Benchmark for Ba3SrTa2O9 (P-3m1)

Lattice constant a. Measurements give 5.95 Å (powder). Calculations give 5.873 Å with DFT (LDA), 5.913 Å with DFT-PBEsol, 5.962 Å with DFT (r2SCAN) and 5.943 Å with hybrid DFT (HSE06).

Lattice constant c. Experiment gives 7.47 Å (powder). Calculations give 7.572 Å with DFT (r2SCAN), 7.474 Å with DFT (LDA), 7.625 Å with hybrid DFT (HSE06) and 7.578 Å with DFT-PBEsol.